Simulation summary

zirconium tungstate in P1̄ by r2SCAN+rVV10 -> E_form -2.64 eV/atom
In₂Sc₃Ag₂Li₃O₁₀ in P3̄m1 by DFT-r2SCAN -> density 5.32 g/cc, E_coh 5.20 eV/atom
MoCoGeAs in P21/m by DFT-r2SCAN -> volume per atom 14.7 Å³ per atom
ScMn6Sn6 in P6/mmm by DFT-r2SCAN -> density 7.41 g/cc, DOS at the Fermi level 0.545 per eV per atom
AlCoMo in F4̄3m by DFT-r2SCAN -> density 6.87 g/cc, energy above the convex hull of competing phases 262 meV/atom, E_coh 4.75 eV/atom, DOS at the Fermi level 0.07 per eV per atom
HgIn2SnS6 in I41/amd, interstitial Ag by r2SCAN+rVV10 (remark: may include the filling of a band) -> binding energy of a single interstitial Ag atom 0.05 eV
YGeTe3 in C2/m by DFT-r2SCAN -> volume per atom 36.0 Å³ per atom
BeZnMg₂Se₄ in I4̄ by DFT-HSE06 -> calculated minimum vertical gap between the valence and conduction bands 3.52 eV, calculated band gap in the presence of spin-orbit coupling 3.38 eV
Pd₃RuMo₄(0 0 1) in P4mm by DFT-PBEsol -> surface formation energy 1.91 J m⁻²
ordered Hf₀.₅Ti₀.₅Ga₂(1 1 8) in I4̄m2 by DFT-r2SCAN -> work function Φ 4.25 eV
SnYF₇ in P2₁ by r2SCAN+rVV10 -> volume per atom 14.5 Å³ per atom; vs expt.: volume 14.43 Å³/atom (293 K, diffraction)
Bi3(TeO6)(BO3) in P63 by DFT-r2SCAN -> net magnetization 0.00 Bohr magnetons per atom
SnBa₆O₂(1 1 1̄) in C2/m by r2SCAN+rVV10 -> work function Φ 2.36 eV
Tl4BaV2O8 in R-3m by DFT-r2SCAN -> net magnetization 0.00 Bohr magnetons per atom
Li2ZrN2 in P63mc by DFT-r2SCAN -> calculated band gap 1.45 eV
Sr3Al10Si2 in C2/m by DFT-r2SCAN -> modulus of rigidity 32 GPa, E-modulus 83 GPa